Simulation summary

With HSE06+D3(BJ), we obtain for hexagonal perovskite barium vanadium sulfide a magnetic moment per atom of 0.20 μB/atom.
With LAK, we obtain for orthorhombic LiFePO4 (lithium iron phosphate) (space group Pnma, orthorhombic) ((001) biaxial strain, ε∥ = +1%, ε⊥ = 0) a magnetic moment per atom of 0.57 μB/atom. When unstrained LiFePO4 (orthorhombic olivine, Pnma) is measured, the saturation moment per atom is 0.6286 μB (single crystal, in a saturating field, 5 K, pulsed-field magnetization).